{"compound": "cubic Cs4(N3)3Br", "space_group": "No. 204", "method": "DFT-PBEsol", "V/N [A^3/atom]": 23.5}
{"compound": "hexagonal lithium nitride LiN2", "space_group": "No. 194", "method": "DFT-r2SCAN", "V/N [A^3/atom]": 9.7}
{"compound": "rhombohedral KBrO3", "space_group": "No. 160", "method": "DFT-r2SCAN", "V/N [A^3/atom]": 17.0, "lab value": "volume 16.95 Å³/atom (diffraction)"}
{"compound": "monoclinic NiFeP2S2", "space_group": "No. 14", "method": "DFT-r2SCAN", "V/N [A^3/atom]": 13.3}
{"compound": "ZrNbS6", "space_group": "Pm", "method": "DFT-r2SCAN", "V/N [A^3/atom]": 20.7}
{"compound": "trigonal vanadium beryllium carbide V2BeC2", "space_group": "No. 164", "method": "DFT-r2SCAN", "V/N [A^3/atom]": 8.9}
{"compound": "trigonal calcium zirconium sulfide CaZr2S3", "space_group": "No. 164", "method": "r2SCAN+rVV10", "V/N [A^3/atom]": 19.3}
{"compound": "hexagonal scandium hafnium nitride Sc2HfN", "space_group": "No. 194", "method": "DFT-r2SCAN", "V/N [A^3/atom]": 17.5}
{"compound": "tetragonal BaMg2Al2 intermetallic", "space_group": "No. 139", "method": "DFT-r2SCAN", "V/N [A^3/atom]": 27.5}
{"compound": "V3IrB4", "space_group": "I-4m2", "method": "DFT-r2SCAN", "V/N [A^3/atom]": 9.2}
{"compound": "monoclinic lithium gold fluoride LiAuF4", "space_group": "No. 12", "method": "DFT-r2SCAN", "V/N [A^3/atom]": 13.0, "lab value": "LiAuF4 (C2/c): volume 12.22 Å³/atom (diffraction)"}
{"compound": "orthorhombic KLiSeO3", "space_group": "No. 36", "method": "DFT-r2SCAN", "V/N [A^3/atom]": 14.7}